* WMoO6, sheet: TPSS (remark: doubtful) electron affinity 8.67 eV
* In2GaAlO6 in R3: LDA calculated direct gap E_g,dir 2.080 eV
* ordered Sn₀.₁₂₅Si₀.₈₇₅ in P3m1, No. 156, [0001] axis strained by +3.6%, remaining dimensions unchanged: SCAN density of states N(E) averaged over approximately E_F ± 0.2 eV 0.095 states/eV per atom
* double perovskite Ba₂AgO₆I: MACE-MPA-0 (machine-learned potential) incompressibility 67 GPa
* VGe₂As, 2D sheet, biaxial in-plane strain ε = +1%: PBE density of states N(E) averaged over approximately E_F ± 0.2 eV 0.461 states/eV per atom, strain energy 0.938 meV atom⁻¹, avg. in-plane σ_2D (tension > 0) 0.509 N/m
* Ti₂Mo₂CN in I4̄m2, No. 119: MS2 density of states N(E) averaged over approximately E_F ± 0.2 eV 0.821 states/eV per atom
* tungsten sulfoselenide, 2D sheet, uniaxial strain of +1.5% parallel to the shortest primitive vector: LAK (remark: doubtful) electron affinity 3.64 eV
* TaZrV₂Si₄ (tantalum zirconium vanadium silicide) in Pmm2, No. 25: PBEsol density of states N(E) averaged over approximately E_F ± 0.2 eV 0.690 states/eV per atom
* LaYAl₂O₆ (lanthanum yttrium aluminum oxide) in P4/mmm, No. 123: HSE06@PBE calculated band gap 4.92 eV
* Pb₂ZrHfO₆ (lead zirconium hafnium oxide) in P4mm, No. 99: SevenNet-l3i5 (machine-learned potential) (remark: without LO-TO splitting) maximum zone-center phonon frequency (no LO-TO splitting) 749 cm-1
* trigonal tellurium in P3₂21, No. 154, [112̄0] axis strained uniaxially by -1.6%: PET-OMat-S (machine-learned potential) (remark: doubtful: it relaxed to a cell whose proportions differ from the given one's by over 8%) strain energy 0.324 meV atom⁻¹, uniaxial stress σ (positive in tension) -0.158 GPa
* D022 TaAl3 in I4/mmm: SCAN V/N 15.5 Å3/atom [observed: volume 15.75 Å³/atom (293 K, diffraction)]